DFT results

- C26H17F2NO4 (P-1): HSE06+D3(BJ) (remark: doubtful) electron effective mass 6.02 m_0
- SrCaCd2O4 (I4/mmm), on the lattice of SrCaCu2O4: TASK mean density of states in a window of roughly ±0.2 eV centred on E_F 0.103 states/eV per atom
- GeSiO3 (P2/c), on the lattice of SnSiO3: GGA-PBEsol mean nearest-neighbour distance 1.681 angstrom, average distance from the Ge site to its first coordination shell 2.134 angstrom
- Ga3 Pd2 Rh1 Y3 (P-62m): HSE (remark: doubtful: it includes the strain energy of another functional's geometry) formation energy from the elements -1.03 eV per atom
- Ag2 Al1 Li1 Sc4 (R-3m): HSE (remark: doubtful: differences from other cells or methods may come from unequal k-meshes, smearings or other settings) shear modulus (VRH average) 38.69 GPa, E_VRH 98.11 GPa, elastic stiffness constant C11 136.7 GPa, elastic stiffness constant C12 45.34 GPa, elastic stiffness constant C13 31.64 GPa, elastic stiffness constant C33 144.1 GPa
- La2 Mg1 Te4 (R-3m): PET-MAD-S 1.6+D3(BJ) (machine-learned potential) elastic stiffness constant C44 18.62 GPa, Poisson's ratio (Voigt–Reuss–Hill average) 0.272
- tetragonal CaTiO3, strained +1.5% in shear between [100] and [001]: GGA-PBEsol strain energy per atom 0.872 meV atom⁻¹, shearing stress (τ) 1.664 GPa
- Cu1 Hg1 Te3 Tl1 (Cm): GGA-PBEsol formation energy from the elements -0.09 eV per atom
- ordered SnW0.5Mo0.5S4 (P3m1), -1.5% [1-100] uniaxial strain: rev-vdW-DF2 cell parameter a 3.349 angstrom, shortest Mo nearest-neighbour distance 2.448 angstrom, first-shell Mo bond distance (max.) 2.467 angstrom
- Cr1 Ra1 S2 (P4/nmm), spin-unpolarized: GGA-PBEsol cell volume per atom 22.2 A^3/atom
- LiCa2RuO6 (I4/m): SevenNet-0 (machine-learned potential) (remark: without LO-TO splitting) ω_max(Γ) 716 cm⁻¹
- BaNiPdP4 (I-4m2): r²SCAN cell volume per atom 18.7 A^3/atom
- Co2 Ga1 Ge1 (Fm-3m): BEEF-vdW bulk modulus B_0 159 GPa
- C8H10 (P2_1/c), under 3 GPa: rVV10 theoretical E_g (direct) 3.875 eV
- Mo2 O8 Zr1 (P-3m1): HSE theoretical E_g (direct) 4.577 eV
- Ga5 In2 P6 Sb1 (R3m), +1.5% equibiaxial strain in (0001): PET-OMAD-S (machine-learned potential) cell volume per atom 23.2 A^3/atom
- Hf1 O1 Se1 (P4/nmm), (110)-plane biaxial strain: -2.25%, cell clamped out of plane: HSE theoretical E_g (direct) 1.364 eV, strain energy per atom 18.85 meV atom⁻¹, avg. in-plane stress (+ = tension) -9.735 GPa
- Al1 O3 Sc1 (R-3c): GGA-PBEsol electron effective mass 2.10 m_0
- Sc2S2Se (Immm): HSE theoretical band gap E_g 2.14 eV
- SrEuAu4Sn4 (P4mm): GGA-PBEsol mass per unit volume 10.32 g/cm^3, mean nearest-neighbour distance 2.854 angstrom, cell parameter a 4.609 angstrom, unit-cell parameter c 11.38 angstrom, ⟨d_NN⟩ (Eu site, 17-fold coordination) 3.613 angstrom
- O6 Pt1 Y2 Zn1 (C2/m): HSE theoretical E_g (direct) 3.608 eV, directionally averaged hole effective mass (harmonic mean) 1.592 m_0
- Cd1 Li4 N2 (C2/m), (0001)-plane biaxial strain: +2.4%, cell clamped out of plane: MN15-L median optical transition energy 3.884 eV
- MnP-type PdGe: r²SCAN cell volume per atom 16.1 A^3/atom [measured: volume 15.75 Å³/atom (diffraction)]
- zinc-blende ZnTe: HSE theoretical E_g (direct) 2.148 eV, directionally averaged hole effective mass (harmonic mean) 0.231 m_0 [measured: band gap 2.26 eV (cubic, 300 K), hole mass 0.6 m_e (300 K)]
- Ce2 Fe3 Ge9 La1 (Fmm2), +0.5% equibiaxial strain in (001): PET-OMat-S (machine-learned potential) cell volume per atom 18.7 A^3/atom
- ST12 Ge, -1.5% equibiaxial strain in (100): PET-OMat-S (machine-learned potential) strain energy per atom 3.574 meV atom⁻¹, avg. in-plane stress (+ = tension) -1.867 GPa
- C16H11ClO (P1): rVV10 formation energy from the elements -0.15 eV per atom
- Cd3 S1 Se6 Zn4 (Cm): r²SCAN electron effective mass 0.12 m_0
- ordered InSbSe1.5Te1.5 (Imm2): PET-MAD-S 1.6 (machine-learned potential) cell volume per atom 28.5 A^3/atom
- Ag1 Al1 O8 Se2 (C2/m), under 2 GPa: HSE06+BSE lowest direct exciton binding energy 1.031 eV, 589 nm refractive index with excitonic contributions included 1.825
- Li1 S8 (Cm), under 4.5 GPa: v2-sregTM mean density of states in a window of roughly ±0.2 eV centred on E_F 0.197 states/eV per atom
- Ba1 Ga6 Pd1 (P4/mmm), +2% equibiaxial strain in (001): HSE theoretical band gap E_g 0.00 eV